First-principles data

Within r2SCANh, a neutral Te vacancy in YInTe2 in R-3m (Te-rich) is found to have a formation energy of 3.83 eV.

Within r2SCAN, the (031) surface of ZrVMo in Imma is found to have a work function of 3.59 eV.

Mg2 O3 Zn1 in Cmc2_1 was studied in G0W0 with spin-orbit coupling, where its computed band gap equals 5.35 eV.

Within PBEsol, the (11-21) face of Cu4 Hf3 Si2 in P-62m is found to have a surface energy of 2.16 J/m2.

Tl2Te3 (dithallium tritelluride) in C2/c was studied in r2SCAN+rVV10, where its volume equals 33.4 Å³/atom. In the lab, Tl2Te3 (Cc) shows a volume of 32.91 Å³/atom (diffraction).

Within r2SCAN+rVV10, the (11-20) surface of SrZn4O5 in P3m1 (atoms: as cut) is found to have a semilocal ionisation energy of 4.50 eV and a semilocal electron affinity of 4.05 eV.

The (110) face of A15 triniobium tin in Pm-3n was studied in r2SCAN (remark: on the first side of (110), with the saddle 0.89 eV below the gas), where its barrier to splitting gaseous H2O in r2SCAN equals 0.00 eV.

A neutral V_Fe center in Fe1 Nb1 Si2 in Pbam was studied in r2SCAN, where its change of the net moment by a vacancy equals 1.66 μB.

Within r2SCAN, Fe4 Ge2 Lu1 in Pnnm is found to have a density of 8.82 g/cm³, an energy above competing phases of 28 meV/atom, a cohesive energy of 4.67 eV/atom and a states at Fermi level of 0.45 per eV per atom.

Na1 Nb1 O6 Sr3 in R-3c was studied in r2SCAN+rVV10, where its density equals 4.99 g/cm³, its energy above competing phases equals -39 meV/atom and its cohesive energy equals 5.84 eV/atom.

Within r2SCAN, Te1 Y2 Zn1 in Cmcm is found to have a formation energy of -0.97 eV/atom.

Ag2VO2(AsO4) in P-1 was studied in r2SCAN, where its density equals 5.56 g/cm³, its energy above competing phases equals 1 meV/atom and its cohesive energy equals 4.45 eV/atom.

The (111) face of Ga5 Zr3 in Cmcm was studied in r2SCAN, where its adsorption energy of F by r2SCAN equals -1.936 eV.

Fe2 Pd1 in Fd-3m (double counting: fixed, kelvin: 600) was studied in r2SCAN+DMFT at 600 K with a fixed double counting, where its magnetic ions' share of the states at the poorer edge of the gap by DMFT, taken as 0 if there is no gap or a wide band sets it equals 0.00 %.

The (10-1) face of Cd1 Cu2 Se3 Sn1 Te1 in Cm was studied in r2SCAN, where its surface energy equals 0.39 J/m2.

Within r2SCAN, Ba2 C6 Ca1 N6 O6 in R-3 is found to have a volume of 12.4 Å³/atom. Experiment gives it a volume of 12.32 Å³/atom (153 K, diffraction).

The (001) surface of Hf3FeGe3 in C2/m was studied in r2SCAN, where its work function equals 3.93 eV.

The (100) face of Co2 Hf2 Zn1 in P4/mbm was studied in r2SCAN, where its work function equals 4.13 eV.

S4 Si1 Sr2 in P2_1/m was studied in r2SCAN+rVV10, where its bulk modulus equals 42 GPa.

Within r2SCAN, SrThN2 in R-3m is found to have a formation energy of -1.53 eV/atom.

B2 Fe1 O6 Tl1 in R-3 was studied in r2SCAN+U, where its net magnetic moment equals 0.00 μB/atom.

Ag4 Ba3 Sn4 in Immm (slab: large) was studied in r2SCAN (remark: +1.45 eV on another face), where its adsorption energy of H less that of S by r2SCAN equals 2.03 eV.

Ag3PO4 (silver orthophosphate) in P-43n was studied in HSEsol, where its computed least direct gap equals 1.83 eV, its computed band gap with spin-orbit coupling equals 1.67 eV, its density equals 6.54 g/cm³ and its energy above competing phases equals 9 meV/atom. Measurements on it find a density of 6.37 g/cm³.

Within the study of adsorption in HSE06+D4 (starting from r2SCAN+rVV10's structures), the (150) face of Ge2 Se1 Te2 in Cmc2_1 is found to have an adsorption energy of O by HSE06+D4 of 1.15 eV, an adsorption energy of S by HSE06+D4 of 0.05 eV and an adsorption energy of O less that of S by HSE06+D4 of 1.092 eV.

The (041) surface of Hf3SiO in Cmcm was studied in r2SCAN+rVV10, where its work function equals 3.81 eV.

Within r2SCAN, the (10-17) face of NiSnO3 (nickel stannate) in R-3 is found to have a surface energy of 1.16 J/m2.

Ca1 Se6 Te2 Zr4 in C2/m was studied in r2SCAN, where its density equals 5.13 g/cm³, its energy above competing phases equals 18 meV/atom, its cohesive energy equals 4.99 eV/atom and its states at Fermi level equals 0.37 per eV per atom.

Within r2SCAN+D4, Bi3 Sb1 Te6 in R3m is found to have a computed band gap of 0.63 eV.

Within r2SCAN, HgMoO4 (mercury(II) molybdate) in C2/c is found to have an electronic permittivity by r2SCAN of 4.95.

Within DD-r2SCANH with spin-orbit coupling, CaGaAlSe4 in Ama2 is found to have an excess of the least direct gap over the band gap by DD-r2SCANH of 0.18 eV.

Within r2SCAN+rVV10, Cu2ZnGeTe2S2 in C2 is found to have a density of 5.46 g/cm³, an energy above competing phases of 56 meV/atom and a cohesive energy of 3.48 eV/atom.

SmCuCd in P-62m was studied in HSE06 (remark: 4f levels left out), where its computed band gap equals 0.00 eV.